Computed values

We ran HSE on Sr12Al14O33 (I-4) and found that its theoretical band-gap energy is 2.8 eV.

When the (021) surface of HfTa3Co2 (Fmm2) (no spin) is calculated with r²SCAN, the surface formation energy is 2.7 J/m^2.

When MgHfGe3O9 (R-3, no. 148) is calculated with r²SCAN, the theoretical smallest valence-to-conduction band separation at the same k-point is 4.81 eV.

We ran r²SCAN on La2MnHfW6O24 (P1, no. 1) and found that its rigidity modulus is 25 GPa and its E-modulus is 64 GPa.

We ran HSE on NaSb(PO4)2 (C2/m, no. 12) and found that its theoretical smallest valence-to-conduction band separation at the same k-point is 4.77 eV.

We ran r²SCAN on the (0 1 0) GaAs3O9 surface (Cc, no. 9) and found that its surface formation energy is 1.1 J/m^2.

We ran r²SCAN on the (0 0 1) La2SiO4Te surface (Pbcm, no. 57) and found that its surface formation energy is 0.7 J/m^2.

We ran r2SCAN+rVV10 on Ta8Nb8InSe7 (P4mm, no. 99) and found that its net magnetization is 0.0 μB/atom.

When CrMoO4 (C2/m, no. 12) is calculated with r2SCAN+U, the net magnetization is 0.0 μB/atom.

We ran r2SCAN+U on Mg8MnMo15O32 (P-1, no. 2) and found that its net magnetization is 0.0 μB/atom.

We ran rev-vdW-DF2 on La6GaTe5 (P-3m1) and found that its net magnetization is 0.0 μB/atom.

We ran r2SCAN+rVV10 on the (0001) ZrSn(BO3)2 surface (R-3, no. 148) and found that its surface formation energy is 0.3 J/m^2.

When BeAl2O4 (Fd-3m, no. 227) is calculated with HSE, the heat of formation is -3.0 eV atom⁻¹. As measured, BeAl2O4 (Pnma) has a formation enthalpy of -2301 kJ/mol (298 K, Kubaschewski's thermochemical tables).

When HgCd3O2F4 (Ibca, no. 73) is calculated with HSE, the theoretical smallest valence-to-conduction band separation at the same k-point is 3.00 eV and the theoretical band gap including spin-orbit coupling is 2.97 eV.

We ran HSE on AlHfF7 (P2_1/c, no. 14) and found that its bulk modulus K at the HSE06 level is 107 GPa, its HSE06 shear modulus G is 74 GPa and its modulus of elasticity (HSE06) is 180 GPa.

When CaAl2ThO6 (Pmn21) is calculated with r²SCAN, the heat of formation is -3.6 eV atom⁻¹.

We ran HSE on Ca2Zr3O8 (C2/m) and found that its theoretical smallest valence-to-conduction band separation at the same k-point is 5.51 eV.

We ran r²SCAN on ZrAl2 (Cmmm) and found that its heat of formation is -0.6 eV atom⁻¹. Measurements on ZrAl2 (P63/mmc) find a formation enthalpy of -40.8 kcal/mol (298 K).

When GaAlN2 (Pna2_1, no. 33) is calculated with HSE, the theoretical smallest valence-to-conduction band separation at the same k-point is 4.44 eV.

We ran r2SCAN+rVV10 on the (1 1 1) LaIr surface (Cmcm, no. 63) and found that its surface formation energy is 1.2 J/m^2.

We ran r²SCAN on CsTi3O6 (C2/m) and found that its heat of formation is -3.1 eV atom⁻¹.

We ran r²SCAN on (NH4)3CuAl4(NH3)F16 (P1, no. 1) and found that its net magnetization is 0.0 μB/atom.

When PdF2 (P2_1/c, no. 14) is calculated with HSE, the average volume per atom is 16 Å³ per atom. Measurements on PdF2 (P42/mnm) find a volume of 13.64 Å³/atom (diffraction).

When the (1 1 0) SrCdSiSe4 surface (Ama2, no. 40) (against: water) is calculated with HSE06, as a correction to r2SCAN, the ionisation energy calculated with HSE06 is 6.28 eV and the electron affinity (EA) from the HSE06 hybrid functional is 3.26 eV.

When CoAl2O4 (Fd-3m) (element: Co) is calculated with PBEsol+U+V (U and V by linear response), the largest magnetic moment on any atom calculated with PBEsol+U+V is 2.50 Bohr magnetons.

We ran r²SCAN on YNi3Ge3 (P4/nmm) and found that its density ρ is 7.67 g/cc, its E_hull (compound itself excluded from the hull) is 75 meV/atom, its cohesive energy per atom is 4.76 eV atom⁻¹ and its DOS(E_F) is 0.49 per eV per atom.

When K2Ba6CuTa3Nb6O30 (P2/m, no. 10) is calculated with r²SCAN, the average volume per atom is 15 Å³ per atom.

We ran HSE on Mg4CdS5 (I-4, no. 82) and found that its theoretical band-gap energy is 4.0 eV.

When Cs5AuSe2 (I4/mcm) is calculated with r2SCAN+rVV10, the density ρ is 5.24 g/cc, the E_hull (compound itself excluded from the hull) is 17 meV/atom and the cohesive energy per atom is 2.68 eV atom⁻¹.

We ran r²SCAN on the (01-12) surface of Ni3PtGa3Al (R3) (no spin) and found that its surface formation energy is 1.7 J/m^2.

We ran r2SCAN+rVV10 on Mg3W2Mo2N8H2 (P-3m1, no. 164) and found that its bulk modulus B_0 is 169 GPa.

We ran r2SCAN+rVV10 on NbS2 (Ama2, no. 40) and found that its sliding barrier ΔE_slide is 0.27 meV/Å^2 and its interlayer sliding barrier (at the harder gap if there are two) is 0.27 meV/Å^2.